Q: What does r2SCAN+D3(BJ) give for NbS<sub>3</sub>SeW (P3m1) (remark: without LO-TO splitting)?
A: The ω<sub>max</sub>(Γ) is 414 cm-1.

Q: What does PET-MAD-S 1.6 (machine-learned potential) give for Ta2HfC2Si (I4mm) (remark: without LO-TO splitting)?
A: The ω<sub>max</sub>(Γ) is 648 cm-1.

Experiment gives N2 (Pa-3) a highest zone-centre phonon of 2328 cm⁻¹ (Raman).
Task: estimate the rev-vdW-DF2 result for nitrogen (P6<sub>3</sub>/mmc) (remark: without LO-TO splitting).
Answer: ω<sub>max</sub>(Γ) 2367 cm-1

Task: estimate the r²SCAN result for AgCuSSiTe<sub>3</sub>Zn (P1) (+1.6% equibiaxial strain in (001), other strain components zero) (remark: without LO-TO splitting).
Answer: ω<sub>max</sub>(Γ) 411 cm-1

Task: estimate the MACE-MPA-0 (machine-learned potential) result for CuMo<sub>2</sub>Ti (F-43m) (remark: without LO-TO splitting).
Answer: ω<sub>max</sub>(Γ) 229 cm-1

Task: estimate the GGA-PBEsol result for MgCd4Hg3Se8 (P3m1) (remark: without LO-TO splitting).
Answer: ω<sub>max</sub>(Γ) 276 cm-1

Q: What does HSE give for CuHfInNi (F-43m) (remark: without LO-TO splitting)?
A: The ω<sub>max</sub>(Γ) is 178 cm-1.

Task: estimate the r²SCAN result for HfSn2GeO8 (Cmmm) (remark: without LO-TO splitting).
Answer: ω<sub>max</sub>(Γ) 799 cm-1

Q: What does GGA-PBEsol give for HgMgTe<sub>4</sub>Zn<sub>2</sub> (P3m1) (remark: without LO-TO splitting)?
A: The ω<sub>max</sub>(Γ) is 272 cm-1.

Q: What does GGA-PBEsol give for GeNi<sub>4</sub>Si (P4/mmm) (remark: without LO-TO splitting)?
A: The ω<sub>max</sub>(Γ) is 426 cm-1.

Task: estimate the r2SCAN+rVV10 result for S<sub>5</sub>Se<sub>3</sub>Ti<sub>4</sub> (Pm) (cell parameters taken from Zr<sub>4</sub>S<sub>5</sub>Se<sub>3</sub>) (remark: doubtful: a control may not isolate what it is meant to, or may not be quite as described; without LO-TO splitting).
Answer: ω<sub>max</sub>(Γ) 359 cm-1

Q: What does PET-OMat-S (machine-learned potential) give for PtTa (P4/nmm) (+1.5% equibiaxial strain in (100)) (remark: without LO-TO splitting)?
A: The ω<sub>max</sub>(Γ) is 184 cm-1.